[PET-OMat-S (machine-learned potential)] hcp Ag [P63/mmc]: volume = 17.8 Å^3/atom; vs experiment: volume = 17.81 Å³/atom (diffraction)
[PBEsol0] NaInW2O8 (sodium indium tungstate) [P2, monoclinic]: theoretical band-gap energy = 5.31 eV
[rSCAN] CdO (cadmium oxide), nanosheet, both in-plane lattice constants changed by +1.2%: IP = 4.39 eV
[DFT (PBE)] SnSiO4 [Cmmm], +0.5% uniaxial strain along [100]: cell parameter a = 6.360 Å, b lattice parameter = 6.508 Å, length of lattice vector c = 2.972 Å, calculated density = 5.691 g/cm3, average nearest-neighbor distance = 1.858 Å, distance from silicon to the closest atom in its first coordination shell = 1.784 Å
[DFT (PBEsol)] Ge2BiSbTe5 [Cm], -0.75% biaxial strain in the (001) plane: E(ε) − E(0) = 1.182 meV atom⁻¹, average in-plane stress (tensile positive) = -0.775 GPa
[MACE-MPA-0 (machine-learned potential)] t-zirconia, (001) biaxial strain, ε = -1.5%: volume = 11.5 Å^3/atom; vs experiment: unstrained ZrO2 (P42/nmc): volume = 11.16 Å³/atom (diffraction)
[DFT (PBE)] WSeTe, sheet: average nearest-neighbor distance = 2.619 Å, thickness t measured between outermost atomic centres = 3.496 Å, cell parameter a = 3.437 Å, average W-site bond length (6 nearest neighbors) = 2.646 Å
[DFT (PBEsol)] InGa5P6 [P3m1]: mh* (harmonic average over directions) = 0.305 m₀, shear modulus (VRH average) = 47.53 GPa, aggregate Young's modulus Y (VRH) = 119.2 GPa, C11 = 148.7 GPa, C12 = 51.84 GPa
[DFT (r2SCAN)] Ta2Nb3N5 [C2/m], at 8 GPa: volume = 10.5 Å^3/atom
[DFT (PBEsol)] ScNbO4 [P-4m2]: lowest ω_opt(Γ) (< 0 if imaginary) = -139.8 cm^-1, mean clamped-ion dielectric constant = 6.863
[DFT (PBEsol)] Sr2TiSnO6 [Fm-3m], on the lattice of Ba2TiSnO6 (remark: doubtful): mh* (harmonic average over directions) = 1.115 m₀
[DFT (PBEsol)] Au3In5SbSn3 [Amm2, orthorhombic], +1.5% biaxial strain in (001), no Poisson relaxation: average nearest-neighbor distance = 2.880 Å, distance from antimony to the closest atom in its first coordination shell = 3.082 Å, longest Sb–neighbour distance in the first coordination sphere = 3.180 Å
[DFT (LDA)] Pb2FeTaO6 (lead iron tantalate) [P4/mmm, tetragonal] (remark: not the ground state): DOS within ~0.2 eV of EF = 0.308 states/eV per atom, spin polarization near EF = -50.63 %, maximum atom-resolved spin moment = 2.847 μ_B; vs experiment: Pb2FeTaO6 (alloy, R3m): ordered moment = 3.08 μB (for Fe, 10 K, neutron powder diffraction)
[PET-MAD-S 1.6 (machine-learned potential)] SnGe [P63mc]: volume = 29.1 Å^3/atom
[DFT (r2SCAN)] Ti3Ta3C4Si2 [P3m1], +1.6% biaxial strain in the (0001) plane: DOS within ~0.4 eV of EF = 0.355 states/eV per atom, E(ε) − E(0) = 7.196 meV atom⁻¹, average in-plane stress (tensile positive) = 5.622 GPa
[MACE-MPA-0 (machine-learned potential)] LiAsO3 (lithium metaarsenate) [R-3c, rhombohedral]: shear modulus (VRH average) = 15.91 GPa, aggregate Young's modulus Y (VRH) = 40.95 GPa, C11 = 91.21 GPa, C12 = 45.86 GPa, C13 = 3.79 GPa, C33 = 41.13 GPa
[DFT (LDA)] Au2Na2SeTe [P4mm, tetragonal], under 1.5 GPa (remark: without LO-TO splitting): highest optical phonon frequency at Γ = 195 cm^-1
[DFT (PBE)] AlFe3O6 [R3, rhombohedral], +0.8% axial strain in the [0001] direction: cell parameter a = 4.965 Å, length of lattice vector c = 13.82 Å, calculated density = 4.904 g/cm3, average nearest-neighbor distance = 1.914 Å, distance from aluminum to the closest atom in its first coordination shell = 1.887 Å, longest Al–neighbour distance in the first coordination sphere = 1.984 Å
[DFT (r2SCAN)] InGaAsSb [P3m1]: DOS within ~0.2 eV of EF = 0.075 states/eV per atom
[DFT (PBE)] LuTaO4 (lutetium tantalate) [P-4m2, tetragonal]: E_form = -3.11 eV per atom
[DFT (PBEsol)] SrCaW2S6 [P4/mmm]: calculated density = 5.523 g/cm3, average nearest-neighbor distance = 2.517 Å, cell parameter a = 4.698 Å, length of lattice vector c = 9.367 Å, average S-site bond length (2 nearest neighbors) = 2.352 Å
[DFT (r2SCAN)] Al5As2P3 [I-4m2, tetragonal], (110) biaxial strain, ε = -0.75%: theoretical direct band gap = 1.852 eV
[DFT (PBE)] C3HfTa2 [P2/m, monoclinic]: DOS within ~0.4 eV of EF = 0.283 states/eV per atom
[DFT (r2SCAN)] PbNbVO6 [R3]: maximum atom-resolved spin moment = 0.000 μ_B